Computed values

crystal & symmetry & method & remark & result & expt. \\
\hline
In4BaSe7 & Pmn21 & G0W0 with the Wannier-Mott model (from r2SCAN) & with the binding by the Wannier-Mott model & calculated optical band gap (G0W0-BSE) 2.54 eV; G0W0-BSE energy of the first direct exciton 2.54 eV & - \\
Al2MgGeN4 & I-42m & G0W0 with the Wannier-Mott model (from r2SCAN) & with the binding by the Wannier-Mott model & calculated optical band gap (G0W0-BSE) 5.25 eV; G0W0-BSE energy of the first direct exciton 5.25 eV & - \\
Zn2GeS4 & I-42m & G0W0 with the Wannier-Mott model (from r2SCAN) & with the binding by the Wannier-Mott model & calculated optical band gap (G0W0-BSE) 3.89 eV; G0W0-BSE energy of the first direct exciton 3.89 eV & - \\
La3SiO2N3 & Fmm2 & G0W0 with the Wannier-Mott model (from r2SCAN) & estimated for the indirect exciton, with the direct one at 2.81 eV, and with the binding by the Wannier-Mott model & calculated optical band gap (G0W0-BSE) 2.64 eV & - \\
SrHfO3 & Pnma & G0W0 with the Bethe-Salpeter equation (from r2SCAN) & - & calculated optical band gap (G0W0-BSE) 6.00 eV; G0W0-BSE energy of the first direct exciton 6.04 eV; calculated electron–hole binding energy counted in the optical gap E_opt 0.54 eV & SrHfO3 (Pnma): band gap = 6.1 eV (film, spectroscopic ellipsometry) \\
Li3SbO4 & P2/c & G0W0 with the Bethe-Salpeter equation (from r2SCAN) & estimated for the indirect exciton, with the direct one at 5.56 eV & calculated optical band gap (G0W0-BSE) 5.47 eV & - \\
AlAsO4 & I-4 & G0W0 with the Bethe-Salpeter equation (from r2SCAN) & - & calculated optical band gap (G0W0-BSE) 6.94 eV; G0W0-BSE energy of the first direct exciton 6.94 eV; calculated electron–hole binding energy counted in the optical gap E_opt 1.63 eV & - \\
Ti2Li6O7 & C2/c & G0W0 with the Bethe-Salpeter equation (from r2SCAN) & - & calculated optical band gap (G0W0-BSE) 4.38 eV; G0W0-BSE energy of the first direct exciton 4.42 eV; calculated electron–hole binding energy counted in the optical gap E_opt 1.04 eV & - \\